formula; symmetry; system; theory; remark; result; measured
MoWO6; Imma, no. 74; +1.8% [010]/[001] shear strain; PBE0@PBE; -; calculated band gap 2.4 eV; -
In3FeCaGe; Cmcm, no. 63; -; PBE; -; "lattice constant a 4.317 Å; lattice constant b 16.86 Å; lattice constant c 7.440 Å"; -
K2SrC2O6; R-3m; on the lattice of K2CaC2O6; PBEsol; -; calculated band gap 4.2 eV; -
AlGa3N4; Pm, no. 6; -2.25% equibiaxial strain in (001); PBE+D3(BJ); -; hole mass (harmonic mean over directions) 0.545 m_e; -
LuCsC2O6; C2/c, no. 15; -; PBEsol; doubtful; hole mass (harmonic mean over directions) 2.595 m_e; -
InBN2; P3m1; -; HSE06; -; calculated band gap 1.8 eV; -
Nb2SrO6; P4/mmm, no. 123; ε_biax = +2.25% in the (001) plane, all other strains zero; r2SCAN; -; calculated band gap 1.9 eV; unstrained Nb2SrO6 (P21/c): band gap = 4.18 eV (powder, UV-vis diffuse reflectance absorption edge)
Al2PAs; P-4m2; -; GW (G0W0 from LDA); -; calculated smallest direct gap 2.057 eV; -